First-principles data

Calculations on Sc4Ta2B3C (P1, no. 1) with PET-OMat-S (machine-learned potential) yield an atomic volume of 16.0 Å³/atom.

With r²SCAN, we obtain for Y2RhAl4Ge2 (I4/mmm, no. 139) an atomic volume of 19.1 Å³/atom.

With HSE, we obtain for Mg3Zn3S5Se (P1, no. 1) an atomic volume of 21.8 Å³/atom.

With PET-OMat-S (machine-learned potential), we obtain for NiAuZn3 (P21/m) an atomic volume of 14.3 Å³/atom.

Calculations on CrNi5 (P4/mmm, no. 123) with r²SCAN+rVV10 yield an atomic volume of 10.5 Å³/atom.

With PET-OMat-S (machine-learned potential), we obtain for Ti4Co3NiSi4 (Pm, no. 6) an atomic volume of 13.1 Å³/atom.

With MACE-MPA-0 (machine-learned potential), we obtain for Ti8CoIr7Rh8 (P2, no. 3) an atomic volume of 14.5 Å³/atom.

Calculations on CsScS2 (P63/mmc, no. 194) with GGA-PBEsol yield an atomic volume of 24.8 Å³/atom.

With GGA-PBEsol, we obtain for Cu2HgGeS3Se (Cm, no. 8) an atomic volume of 20.3 Å³/atom.

With GGA-PBEsol, we obtain for V2Co (I4/mcm) an atomic volume of 12.2 Å³/atom.

With MACE-MPA-0 (machine-learned potential), we obtain for YNiGe2 (Cmcm, no. 63) an atomic volume of 18.1 Å³/atom.

Calculations on CsTeSe3 (P21/c, no. 14) with GGA-PBEsol yield an atomic volume of 32.4 Å³/atom.

Calculations on Mg2Ga (P-62m, no. 189) with GGA-PBEsol yield an atomic volume of 19.6 Å³/atom. In experiments on Mg2Ga (P-62c), the volume is 20.15 Å³/atom (diffraction).

With GGA-PBEsol, we obtain for VFe2Zn3 (P4/mmm, no. 123) an atomic volume of 12.4 Å³/atom.

Calculations on Mn3Ge2 (R-3m) with r²SCAN (remark: doubtful) yield an atomic volume of 14.8 Å³/atom.

With GGA-PBEsol, we obtain for Cs2InCrI6 (Fm-3m, no. 225) (remark: not the ground state) an atomic volume of 40.6 Å³/atom.

Calculations on HfZr2TiO8 (Imm2) with SevenNet-0 (machine-learned potential) yield an atomic volume of 12.5 Å³/atom.

With GGA-PBEsol, we obtain for Zn3Hg4STe6 (Cm) an atomic volume of 30.0 Å³/atom.

With MACE-MPA-0 (machine-learned potential), we obtain for USb (Pm-3m, no. 221) an atomic volume of 25.9 Å³/atom. In experiments on USb (Fm-3m), the volume is 29.66 Å³/atom (diffraction).

With SevenNet-l3i5 (machine-learned potential), we obtain for Nb4W3Mo2 (P-3m1, no. 164) an atomic volume of 16.9 Å³/atom.

With GGA-PBEsol, we obtain for BaTiP2 (P4/nmm) an atomic volume of 24.5 Å³/atom.

With PET-OMat-S (machine-learned potential), we obtain for WMnRh6 (P4/mmm) an atomic volume of 14.1 Å³/atom.

With r²SCAN, we obtain for Hg2Zn3SeTe4 (Cm) an atomic volume of 30.1 Å³/atom.

With r²SCAN+D3(BJ), we obtain for ordered NiTe0.25S0.25Se1.5 (Cm, no. 8) an atomic volume of 18.1 Å³/atom.

With HSE, we obtain for ZnCd5O6 (P31m) an atomic volume of 15.5 Å³/atom.

Calculations on Ti3CuAg2S8 (R-3m) with N12 yield an atomic volume of 18.6 Å³/atom.

Calculations on Hf2Zr4Si3 (Amm2) with r²SCAN+SOC yield an atomic volume of 19.5 Å³/atom.

Calculations on FeIr2Rh (I-4m2, no. 119) with PET-OMat-S (machine-learned potential) yield an atomic volume of 13.4 Å³/atom.

With LAK, we obtain for PtS (Fm-3m, no. 225) an atomic volume of 16.5 Å³/atom. Experiment gives PtS (P42/mmc) a volume of 18.36 Å³/atom (diffraction).

With BLYP, we obtain for ordered PbS0.2Te0.6Se0.2 (Imm2, no. 44) an atomic volume of 36.4 Å³/atom.

Calculations on VO (P4/nmm) with SevenNet-l3i5 (machine-learned potential) (remark: doubtful: it relaxed to a cell whose proportions differ from the given one's by over 8%) yield an atomic volume of 10.7 Å³/atom. Experimentally, VO (Fm-3m) has a volume of 8.74 Å³/atom (diffraction).

Calculations on TiPd2O6 (P-31m) with SG4 yield an atomic volume of 10.2 Å³/atom.